Calculated properties

With PBE, we obtain for SiWO5 (I4mm, tetragonal) a cell volume per atom of 15.0 Å^3/atom.
Calculations on HfZrGe2O8 (I-4, tetragonal) with SevenNet-0 (machine-learned potential) yield a C44 of 66.24 GPa, a VRH Poisson's ratio of 0.331, a longitudinal wave speed cL in a polycrystal of 6.688 km s⁻¹, a S-wave velocity of the polycrystalline material of 3.365 km s⁻¹ and a θD^el of 510.0 K.
With PBE, we obtain for Ti3Al5 (Pmmm, orthorhombic) a density of states N(E) averaged over approximately EF ± 0.2 eV of 0.592 states/eV per atom.
With rigid-ion Morse (force field), we obtain for GeTiO4 (P312) (+0.5% biaxial strain in the (0001) plane) (remark: doubtful) a strain energy per atom of 0.584 meV per atom and a mean in-plane stress (negative in compression) of 0.850 GPa.
With PBE, we obtain for ZrOHCl (Pmm2, orthorhombic) a calculated density of 4.179 g/cm³, a ⟨dNN⟩ of 1.701 Å, a unit-cell edge length a of 3.094 Å, a lattice parameter b of 3.309 Å, a c lattice constant of 5.577 Å and an average distance from the Zr site to its 6 nearest neighbors of 2.447 Å.
With PBE, we obtain for BaSrHfTiO6 (P4/nmm, tetragonal) (-1.5% (001) biaxial strain) (remark: doubtful) an average electron effective mass of 0.68 mₑ.
Calculations on PtAs (P6_3/mmc, hexagonal) with r²SCAN (remark: doubtful: it includes the strain energy of another functional's geometry) yield a ΔHf of -0.27 eV per atom.
Calculations on C15 CaPd2 (Fd-3m, cubic) (under an applied pressure of 4.5 GPa) with PBE yield a frequency of the lowest Γ-point optical mode (negative values denote imaginary frequencies) of 65.26 cm⁻¹.
Calculations on chalcopyrite MgSiN2 (uniaxial [001] strain of +1%) with HSE06@PBE yield a calculated Eg (direct) of 4.998 eV. When MgSiN2 (Pna21) is measured, the smallest direct gap is 6.35 eV (film, optical transmittance).
Calculations on RuIr2Co (C2/m, monoclinic) (+1.6% (001) biaxial strain, out-of-plane dimension fixed) with BLYP yield a magnetic moment per atom of 0.34 μ_B/atom.
Calculations on W3MoS4Se4 (Pm) (-0.75% uniaxial strain along [010]) with PBE+D3(BJ) yield a harmonic mean of the directional hole effective masses of 0.803 mₑ, a strain energy per atom of 0.738 meV per atom and a uniaxial stress σ (positive in tension) of -1.627 GPa.
Calculations on RbTe2Se6 (R-3m, rhombohedral) (under an applied pressure of 2 GPa) with rev-vdW-DF2 yield a cell volume per atom of 32.9 Å^3/atom.
With PBE, we obtain for Hf2ZrSn3N8 (P1, triclinic) (remark: doubtful: it includes the strain energy of another functional's geometry) a ΔHf of -0.64 eV per atom.
With MACE-MPA-0 (machine-learned potential), we obtain for rock-salt CdS (Fm-3m) (remark: without LO-TO splitting) a highest-frequency Γ mode without LO–TO splitting of 123 cm⁻¹. In the lab, CdS (F-43m) shows a highest zone-centre phonon of 246 cm⁻¹ (film, 4.1 nm, 100 K, in situ resonant Raman).
With PBEsol, we obtain for VMoN2 (P-3m1, trigonal) (+2.4% (0001) biaxial strain, out-of-plane dimension fixed) a ⟨dNN⟩ of 2.111 Å, a minimum first-shell coordination distance d_min of N of 2.087 Å and a maximum first-shell bond length around nitrogen of 2.185 Å.
Calculations on Ni2ZnCu (Fm-3m, cubic) with revPBE (remark: doubtful) yield a density of states N(E) averaged over approximately EF ± 0.2 eV of 0.311 states/eV per atom.
With PBE0, we obtain for Sn3GeTe4 (R3m, rhombohedral) (+2.4% (10-10) biaxial strain, out-of-plane dimension fixed) a calculated band gap of 1.01 eV.
Calculations on Cr3Hf2ZrN6 (Amm2, orthorhombic) (under an applied pressure of 4 GPa) with WC yield a density of states N(E) averaged over approximately EF ± 0.4 eV of 0.309 states/eV per atom, a degree of spin polarisation around EF of 4.27 % and a largest local magnetic moment (spin contribution) of 2.620 μ_B.
Calculations on Sn6GeSi9 (R3m, rhombohedral) (uniaxial [11-20] strain of -0.5%) with PBE yield a strain energy per atom of 0.217 meV per atom and a uniaxial stress σ (positive in tension) of -0.518 GPa.
Calculations on CoNiSi (F-43m) with PBE yield a magnetic moment per atom of 0.50 μ_B/atom.
Calculations on BaCaTi2O6 (Cmcm, orthorhombic) with revPBE yield a ΔHf of -3.13 eV per atom.
With PBEsol, we obtain for Hf2Ta (P3m1, trigonal) a density of states N(E) averaged over approximately EF ± 0.4 eV of 1.280 states/eV per atom.
Calculations on a freestanding sheet of MnPS3 with rSCAN (remark: not the ground state) yield a largest local magnetic moment (spin contribution) of 4.244 μ_B.
Calculations on SnGe3 (P-4m2, tetragonal) (+2% (110) biaxial strain, out-of-plane dimension fixed) with PBEsol yield a ⟨dNN⟩ of 2.562 Å, a minimum first-shell coordination distance d_min of Sn of 2.650 Å and a maximum first-shell bond length around tin of 2.650 Å.
With HSE06, we obtain for Cs2Zn3ZrF12 (R-3m, rhombohedral) a calculated band gap of 6.00 eV.
Calculations on beta′-MgAg with PET-OMat-S (machine-learned potential) yield a cell volume per atom of 18.5 Å^3/atom. Experiment gives it a volume of 16.85 Å³/atom (diffraction).
Calculations on Sc2InAlO6 (R3, rhombohedral) (+1% (0001) biaxial strain) with SevenNet-0 (machine-learned potential) yield a cell volume per atom of 11.5 Å^3/atom.
Calculations on Pt6SnSi (P4/mmm, tetragonal) (under an applied pressure of 1.5 GPa) with SevenNet-0 (machine-learned potential) yield a cell volume per atom of 15.8 Å^3/atom.
With PBE, we obtain for CdHgZn2S4 (Cm, monoclinic) (-2% (100) biaxial strain) a harmonic mean of the directional hole effective masses of 0.301 mₑ.
With PBEsol, we obtain for ε-Cu3Sn (Pmmn, orthorhombic) a maximum first-shell bond length around tin of 2.747 Å.
Calculations on Bi2Sb2S3Te3 (Cm, monoclinic) (uniaxial [010] strain of -0.75%) with PET-MAD-S 1.6+D3(BJ) (machine-learned potential) yield a cell volume per atom of 29.5 Å^3/atom.
Calculations on YTaS4 (C2/c, monoclinic) with r²SCAN yield an avg. 1NN shell distance (S site) of 2.389 Å.